GGA-PBEsol predicts that Zn₄SnTe₂Se₃ (Cm) has a static permittivity of 14.

r2SCAN+D3(BJ)-ATM gives PdRb₂OSe (Imm2) (remark: doubtful: differences from other cells or methods may come from unequal k-meshes, smearings or other settings) a static permittivity of 9.

GGA-PBEsol gives ZrGeO4 (I41/amd) a static permittivity of 15.

GGA-PBEsol gives K₄CsH₅ (C2/m) (-1.5% (001) biaxial strain, out-of-plane dimension fixed) a static permittivity of 9.

r2SCAN meta-GGA predicts that TlIn₂RbSe₄ (P6̄m2) (biaxial ε∥ = -1%, (101̄0) plane) has a static permittivity of 18.

r2SCAN+D3(BJ) predicts that PtBaSeO₆ (P312) has a static permittivity of 10.

r2SCAN+D3(BJ)-ATM predicts that Rb3ClBr2 (Immm) has a static permittivity of 5.

GGA-PBEsol predicts that Ga3AlP2As2 (P3m1) (+0.8% uniaxial strain along [1-100]) (remark: doubtful) has a static permittivity of 13.

r2SCAN+D3(BJ)-ATM gives Lu₂SrS₂H₄ (I4/mmm) a static permittivity of 15.

r2SCAN meta-GGA predicts that AlGaInYP₄ (Pm) has a static permittivity of 12.

SG4 gives PdRb₂Te₂ (Immm) (remark: doubtful) a static permittivity of 11.

DFT-LDA predicts that WPtSrO₆ (P312) has a static permittivity of 14.

r2SCAN meta-GGA predicts that BiAgO₂ (C2/m) has a static permittivity of 21.

r2SCAN+D3(BJ) predicts that SiGeO₄ (I4̄) has a static permittivity of 4.

GGA-PBEsol gives NaLi3TiS4 (P-43m) a static permittivity of 6.

r2SCAN meta-GGA predicts that K₃F₂Br (Immm) ([100] axis strained by +4.5%, remaining dimensions unchanged) has a static permittivity of 6.

r2SCAN+D4 gives Ca2In2O5 (I-42m) a static permittivity of 11.

r2SCAN meta-GGA predicts that MgCu₂SiO₄ (C2/m) has a static permittivity of 9.

r2SCAN meta-GGA gives PbNa₂Br₄ (Cmmm) a static permittivity of 9.

GGA-PBEsol predicts that CuAuK₂Se₂ (C2/m) has a static permittivity of 10.

GGA-PBEsol predicts that SnZn₂SiN₄ (I4̄) has a static permittivity of 11.

In experiments on unstrained V2Mg2O7 (P-1), the static permittivity is 10.5 (polycrystal, microwave dielectric measurement). GGA-PBEsol gives V₂Mg₂O₇ (C2/m) (biaxial ε∥ = -0.5%, (100) plane) a static permittivity of 54.

GGA-PBEsol gives BiAlCa₂O₆ (I4/m) a static permittivity of 35.

GGA-PBEsol gives Al₂InScN₄ (R3̄m) a static permittivity of 29.